Q: What does PET-OMAD-S (machine-learned potential) give for scandium(III) telluride (Sc2Te3) (No. 15) (under 6 GPa pressure)?
A: The volume is 25.5 Å³/atom.
Experimentally, Sc2Te3 (Fddd) at ambient pressure has a volume of 29.41 Å³/atom (298 K, diffraction).

Q: What does vdW-DF2 give for Na2AuF (No. 166) (remark: doubtful: it relaxed to a cell whose proportions differ from the given one's by over 8%)?
A: The volume is 18.4 Å³/atom.